Compound; Space group; Functional; Volume per atom [Å³/atom]; lab value
orthorhombic SiS₂; Ibam, orthorhombic; rVV10; 24; volume = 24.96 Å³/atom (diffraction)
Li₄Mg₃ZnAs₄; P-43m, cubic; PET-MAD-S 1.6 (machine-learned potential); 19; -